With r²SCAN, we obtain for In6ClBr5 in C2/m a volume per atom of 30.7 Å³/atom.

Calculations on CdCoO2 in R3m with PBE (remark: not the ground state) yield a formation energy per atom of -0.77 eV/atom.

Calculations on K2SrCo2F8 in R-3m with r²SCAN yield a magnetization M of 0.46 μB per atom.

With EAM (force field), we obtain for Ta3WMo2 in Amm2 (-0.75% uniaxial strain along [010]) a strain energy E_s of 0.769 meV atom⁻¹ and a uniaxial stress σ (positive in tension) of -1.967 GPa.

With PBE+D3, we obtain for InGa7Se4S4 in Cm (-2% uniaxial strain parallel to [010]) a strain energy E_s of 2.694 meV atom⁻¹ and a uniaxial stress σ (positive in tension) of -1.750 GPa.

With PBE, we obtain for WSSe in P-3m1 (+1.5% (0001) biaxial strain) a computed minimum direct band gap of 1.524 eV. Experiment gives WSSe (alloy, P63/mmc) an optical gap of 1.77 eV (1 layer, micro-photoluminescence peak).

Calculations on TlBiSe2 (thallium bismuth selenide) in R-3m with r²SCAN yield a conduction-band effective mass of 0.13 m_e.

With PBE, we obtain for Nb2WMo2 in I4/mmm (-1.5% uniaxial strain parallel to [100]) a unit cell dimension c of 16.26 angstrom, a density of 11.27 g/cm^3, a mean distance to the closest neighbouring atom of 2.763 angstrom, a shortest Nb nearest-neighbour distance of 2.776 angstrom, a maximum first-shell bond length around niobium of 3.354 angstrom and a mean lateral strain ε_lat of 0.402 %.

Calculations on SnSi5 in I-4m2 with PBEsol yield an elastic-constant Debye temperature T_D of 466.9 K.

Calculations on BaYbPCl in R3m with MACE-MPA-0+D3(BJ) (machine-learned potential) yield a formation energy per atom of -1.79 eV/atom.

With LDA, we obtain for WMoP2Br2 in P-6m2 (at 1 gigapascals) a near-Fermi-level density of states (DOS, window half-width ≈ 0.2 eV) of 0.867 states/eV per atom.

Calculations on a 2D form of BiSb5Te9 with PBE yield a computed band gap of 0.67 eV.